Computed values

yttrium phosphate (YPO4) (space group P6222), temperature: 300 by Boltzmann equation in PET-MAD, on a structure that the potential relaxed and DFT didn't => proportion of lattice thermal conductivity due to interband phonon tunnelling at room temperature (Boltzmann transport, machine-learned interatomic potential) 11.02 %, 4-phonon scattering normalised by total scattering for heat-transporting modes at room temperature (phonon Boltzmann equation, MLFF) 10.5 %, phonon mean free path at 50% cumulative lattice thermal conductivity at room temperature (BTE, machine-learning potential) 13.3 nm, BTE-calculated a-axis lattice thermal conductivity κL at room temperature using a machine learning potential (MLP) 2.60 W/(m K), κL along b at room temperature (BTE, MLIP) 2.60 W/(m K), lattice thermal conductivity along [001] at room temperature obtained by solving the BTE with MLIP force constants 4.42 W/(m K) [measured: YPO4 (I41/amd): thermal conductivity 12.02 W/(m K) (polycrystal, 98% dense, 293 K, from thermal diffusivity and specific heat)]